DFT results

compound & space group & system & theory & remark & result & observed \\
\hline
cubic AlF$_{3}$ & - & under biaxial strain of -1% in the (001) plane & DFT-PBEsol & - & volume 11.5 Å³ per atom & unstrained AlF3 (R-3c): volume 10.92 Å³/atom (diffraction) \\
SnGeTe2 & - & sheet & DFT-r2SCAN & - & calculated band gap 1.07 eV & - \\
trigonal GeSb$_{4}$Te$_{7}$ & - & - & DFT (LDA) & - & volume 30.3 Å³ per atom & - \\
MgHgZn$_{2}$Te$_{4}$ & Cm & - & PET-OMat-S (machine-learned potential) & - & volume 32.5 Å³ per atom & - \\
Al$_{4}$C$_{2}$Ge & R3m & pressure: 6 GPa & PET-OMAD-S (machine-learned potential) & - & volume 13.4 Å³ per atom & - \\
NbSi$_{6}$C$_{7}$ & R3m & - & SevenNet-0 (machine-learned potential) & - & elastic constant C44 82.84 GPa & - \\
Cd2ZnO3 & P-6m2 & - & SCAN & - & calculated band gap 0.00 eV & - \\
SnOS & P2$_{1}$3 & - & DFT-PBE & doubtful & volume 16.3 Å³ per atom & - \\